DFT results

As measured, Cr2AlC (P63/mmc) has a bulk modulus of 138 GPa (polycrystal, ultrasonic speeds of sound). PBEsol, Reuss's bound at 300 K predicts that Cr₂AlC MAX phase (space group P6₃/mmc, #194) has a B_R (300 K, PBEsol) of 192.6 GPa.